DFT results

r²SCANh predicts that Sc5Sn3 (P63/mcm) has a volume of 23.3 Å³/atom. Experimentally, it has a volume of 22.85 Å³/atom (diffraction).
LAK gives Pb2MnO4 (P-421c) a calculated lowest direct bandgap of 1.93 eV.
CAM-B3LYP predicts that vacancy-ordered double perovskite cesium tellurium bromide (No. 225) (structure from r2SCAN with the rVV10 vdW correction) has a calculated lowest direct bandgap of 5.23 eV.
r²SCAN+D4 gives orthorhombic LuFeO3 (No. 62) a calculated energy gap of 1.66 eV. Measurements on it find an optical gap of 2.06 eV (taking the gap as direct, at an unstated temperature, from a Tauc plot of absorbance, on a powder).